LDA predicts that clinopyroxene MgGeO3 (C2/c) has an atomic volume of 11 A^3/atom. Experiment gives MgGeO3 (C2/c) a volume of 10.88 Å³/atom (293 K, diffraction).
PBEsol gives Au3InBi (P2/m) an atomic volume of 22 A^3/atom.
LAK gives Pb6SeTe5 (P-3m1) (-1% uniaxial strain along [11-20]) a harmonic mean of the directional hole effective masses of 0.141 mₑ.
PBEsol predicts that CdHf2 (No. 139) has an atomic volume of 21 A^3/atom.
PBEsol predicts that Sn2YRbO6 (No. 121) has a harmonic mean of the directional hole effective masses of 1.199 mₑ.
r2SCAN+D3(BJ) gives PtHfS4 (No. 156) (at the lattice parameters of HfSnS4) (remark: doubtful) a harmonic mean of the directional hole effective masses of 1.625 mₑ.
r²SCAN predicts that FeBiO3 (No. 161) (spin polarisation off) has a N(E) within ~0.2 eV of E_F of 0.828 states/eV per atom.
PBEsol gives monoclinic GaInO3 (No. 12) (+0.8% (001) biaxial strain) a maximum first-shell In–neighbour separation r_max of 2.260 Å and a strain along the (001) plane normal of -0.544 %.